When L12 Pt3Ag (Pm-3m) (+1.5% uniaxial strain along [111]) is calculated with r2SCAN meta-GGA, the density of states within about 0.2 eV of the Fermi level is 0.894 states/eV per atom, the mean Fermi velocity is 4.260 10⁵ m/s, the energy relative to the unstrained cell is 2.293 meV/atom and the uniaxial stress, positive in tension is 3.129 GPa. When orthorhombic EuPd6Bi (Cmmm, #65) is calculated with DFT (PBEsol), the density of states within about 0.4 eV of the Fermi level is 1.434 states/eV per atom, the spin polarisation near the Fermi level is 70.40 % and the largest spin moment on one atom is 6.488 μB. When orthorhombic TaS2 (Fmm2, #42) (Cmm2 starting geometry) is calculated with RPA@r2SCAN, the energy relative to the Fmm2 structure is 0.78 meV/atom. When rock-salt YN is calculated with DFT-LDA, the volume is 13.9 Å³ per atom. When it is measured, the volume is 14.50 Å³/atom (diffraction).